Simulation summary

[PET-MAD-S 1.6+D3(BJ) (machine-learned potential)] PtPdTe4 in P21/c: atomic volume = 24.5 A^3/atom
[PET-OMat-S (machine-learned potential)] TiNbSi2 in Immm (remark: without LO-TO splitting): ω_max(Γ) = 386 1/cm
[DFT (PBE)] Ta2Si in I4/mcm, neutral Ta vacancy, 24-atom cell, Si-rich (remark: doubtful: it includes the strain energy of another functional's geometry): formation enthalpy = 1.96 eV
[RPBE] MnCoGe2 in P6/mmm: mean density of states in a window of roughly ±0.4 eV centred on EF = 0.633 states/eV per atom, spin polarization near the Fermi level = 7.36 %, largest local magnetic moment (spin contribution) = 1.886 μ_B
[DFT (r2SCAN)] Ga2SeS, neutral S-on-Se antisite defect (SSe) in a sheet, 36-atom cell (remark: doubtful): valence band maximum below the vacuum level = 6.15 eV
[DFT (LDA)] TaNbW2S4Se4 in P-6m2: mean density of states in a window of roughly ±0.4 eV centred on EF = 0.405 states/eV per atom
[DFT (PBEsol)] CdMgS2 in P3m1, Al replacing Cd (AlCd), 1 in 9: ΔE_sub = 0.12 eV
[DFT (LDA)] LiNiO2(100) surface in C2/m, 7.1 Å film: mean density of states in a window of roughly ±0.2 eV centred on EF = 0.575 states/eV per atom, spin polarization near the Fermi level = -51.54 %, largest local magnetic moment (spin contribution) = 0.595 μ_B
[DFT (r2SCAN)] wurtzite MgO in P63mc, (11-20) surface, 16.5 Å film: valence band maximum below the vacuum level = 5.87 eV [measured: MgO (Fm-3m): ionisation energy 9.1 eV (UPS)]
[WC] TaNbN2 in Pmm2, C substituting for N (next to 4 Nb and 2 Ta), 25% C: mean density of states in a window of roughly ±0.4 eV centred on EF = 0.336 states/eV per atom
[DFT (PBEsol)] InAuCuSb(11-20) surface in P3m1, 4.3 Å film: mean density of states in a window of roughly ±0.2 eV centred on EF = 0.685 states/eV per atom
[DFT (PBEsol)] Ta2O5(010) surface in Cmmm, 13.0 Å film: valence band maximum below the vacuum level = 5.64 eV
[DFT (LDA)] Si2CGe(11-20) surface in R3m, 8.4 Å film: mean density of states in a window of roughly ±0.2 eV centred on EF = 0.287 states/eV per atom
[DFT (PBE)] BP, sheet: electron affinity (EA) = 4.21 eV
[HSE06@PBE] Pb2SSe in R3m, (11-20) surface, 6.3 Å film: calculated bandgap = 0.86 eV [measured: bulk PbS0.5Se0.5 (alloy, Fm-3m): band gap 0.33 eV (300 K)]
[PET-OMAD-S+D3(BJ) (machine-learned potential)] Ca3Ag3SbPAs in P-6: bulk elastic modulus = 74 GPa
[PET-MAD-S 1.6+D3(BJ) (machine-learned potential)] Cd2HgZnTe4 in P3m1, neutral Hg-on-Zn antisite defect (HgZn), 32-atom cell, from the pure elements: formation enthalpy = 0.61 eV
[r2SCAN+rVV10] Cd2Sn2AsP3 in C2, Zn replacing Cd (ZnCd), 1 in 8 (remark: doubtful: it includes the strain energy of another functional's geometry): ΔE_sub = -0.24 eV
[PET-MAD-S 1.6 (machine-learned potential)] KNaPdH4 in I-4m2: shear modulus (VRH average) = 9.42 GPa, Young's modulus (Voigt–Reuss–Hill average) = 24.26 GPa, highest Γ-point phonon frequency of the simulation cell = 1931 1/cm, enthalpy of mixing ΔH_mix from the I4/mmm end members Na2PdH4 and K2PdH4 = 25.57 meV per atom, Hill-averaged Poisson ratio = 0.287, isotropic aggregate VP = 3.527 km/s
[PBE+D3(BJ)] In2Al2AsSb3 in Pm, neutral Sb-site vacancy (VSb) (site 3 of 6), 32-atom cell: calculated occupied-unoccupied gap = 0.000 eV
[PET-MAD-S 1.6+D3(BJ) (machine-learned potential)] ZrTiPt2Si2(100) surface in Pmn21, 7.7 Å film: γ_surf = 2.79 J m-2
[MACE-MPA-0+D3(BJ) (machine-learned potential)] rutile GeO2 in P42/mnm: ΔEf = -1.89 eV atom⁻¹ [measured: formation enthalpy -580.1 kJ/mol (298.15 K)]
[mBJ] Ge3Si in P-6m2: calculated largest energy gap near the Fermi level = 0.888 eV, calculated occupied-unoccupied gap = 0.888 eV
[DFT (LDA)] Zr2S3Te in P3m1, neutral S vacancy (site 1 of 3), 24-atom cell, from the pure elements (remark: doubtful: it includes the strain energy of another functional's geometry): formation enthalpy = 1.86 eV